Computed values

According to r2SCAN meta-GGA, Al3Ni2Pt (No. 123) has a lowest optical phonon frequency at Γ (imaginary shown as negative) of 95.74 cm⁻¹.
At the r2SCAN-L level, HfPtSe6Zr (No. 156) (remark: doubtful: it includes the strain energy of another functional's geometry) shows an E_f of -1.13 eV atom⁻¹.
According to DFT (PBEsol), kesterite Cu2ZnSnSe4 (I-4) has an E_f of -0.37 eV atom⁻¹. Experimentally, it has a formation enthalpy of -392 kJ/mol (calorimetry of direct synthesis from the elements).
According to CAM-B3LYP, AuBrRb2 (No. 63) (lattice parameters set to Rb2AuCl values) has a computed minimum vertical band gap of 3.491 eV.
According to DFT (PBEsol), AlB2-type scandium diboride ((0001) in-plane biaxial strain of +0.8%) has a near-Fermi-level density of states (DOS, window half-width ≈ 0.2 eV) of 0.305 states/eV per atom, an avg. Fermi velocity v_F of 6.070 10⁵ m/s, a strain energy of 2.034 meV per atom and an average in-plane normal stress (+ tensile, − compressive) of 4.190 GPa.
According to optPBE-vdW, AgBi3S6 (No. 2) (uniaxially strained by +1.6% along [010]) has a lowest optical phonon frequency at Γ (imaginary shown as negative) of 26.79 cm⁻¹.
At the DFT (PBEsol) level, Hg5S2Se3 (R3m) (on the lattice of Cd5S2Se3) shows a lowest optical phonon frequency at Γ (imaginary shown as negative) of 15.81 cm⁻¹.
According to HSE06 hybrid DFT, BiF2SbSr2Zn2 (No. 99) has an E_f of -1.85 eV atom⁻¹.